Simulation summary

AsGa2InNP in Pm, No. 6 / r2SCAN (remark: doubtful: the result may have an error that comes from the set-up or the analysis) / mean distance from the Ga site to its first shell of neighbours 2.284 Å
Ba2SnWS6 in Pmn21 / M05-2X / calculated band gap 2.79 eV
foordite (Nb2O6Sn) / MACE-MPA-0 (machine-learned potential) / volume 13.7 Å³/atom; vs observed: volume = 12.87 Å³/atom (diffraction)
CsCu2Rb3Sn2 in Pm, No. 6, (010) plane strained biaxially by +1% / PBEsol / calculated band gap 0.00 eV
HOScSe in P21/m, No. 11, at the lattice parameters of LuHOSe / r2SCAN (remark: doubtful) / hole mass (harmonic mean over directions) 0.733 m_e
NNp in Fm-3m, No. 225 / LDA / elastic Debye temperature 330.5 K
Zn3BeN2O in P4/mmm / PBEsol (remark: without LO-TO splitting) / top optical phonon 1237 cm-1
As4La5P in R-3m, No. 166 / PBEsol / density of states within about 0.2 eV of the Fermi level 0.132 states/eV per atom